According to HSE06, cubic NaClO3 has a volume of 14.5 Å³ per atom. Experimentally, NaClO3 (P213) has a volume of 14.24 Å³/atom (diffraction).
According to PBE+D3, Tl3AsS4 in Pnma, no. 62 (remark: D3 may have made this false) has a volume of 29.4 Å³ per atom. Experiment gives it a volume of 27.39 Å³/atom (diffraction).
At the r2SCAN level, mullite-type Fe4Bi2O9 shows a calculated least direct gap of 1.65 eV. When Fe4Bi2O9 (Pbam) is measured, the smallest direct gap is 2.8 eV (film, optical).
According to r²SCAN0, tetragonal Na3SbS4 in P-421c has a calculated least direct gap of 4.24 eV.
At the r²SCAN+D4 level, CoSb2O6 in P42/mnm, no. 136 shows a longitudinal speed of sound of 7.15 km/s, a transverse speed of sound of 3.87 km/s and a Debye temperature of 563 K.
At the rVV10 level, the lithium vanadium oxide LiV3O8 in P21/m, no. 11 shows a formation energy of -2.48 eV per atom.
According to r²SCANh, alpha-quartz GeO2 has a calculated least direct gap of 5.34 eV. As measured, it has a band gap of 6.6 eV (hexagonal, quartz type).
At the revPBE level, InPS4 in I-4 shows a volume of 28.1 Å³ per atom. Measurements on it find a volume of 23.87 Å³/atom (diffraction).
At the revPBE level, ErPt3 intermetallic in Pm-3m, no. 221 shows a lattice constant a of 4.120 Å. Experimentally, ErPt3 (Pm-3m) has a = 4.05 Å (ordered Cu3Au type).
According to vdW-DF3-opt2, filled skutterudite Os4LaSb12 has a longitudinal speed of sound of 4.32 km/s, a transverse speed of sound of 2.40 km/s and a Debye temperature of 273 K. When it is measured, the Debye temperature is 270 K (single crystal, calorimetric, relaxation calorimetry).
According to r²SCAN+D3, rhombohedral B4C in R-3m, no. 166 has an elastic constant C33 of 551 GPa, an elastic constant C44 of 156 GPa and an elastic constant C66 of 206 GPa.
According to revPBE, CuAu-type IrNb has an elastic constant C33 of 428 GPa, an elastic constant C44 of 129 GPa and an elastic constant C66 of 48.0 GPa.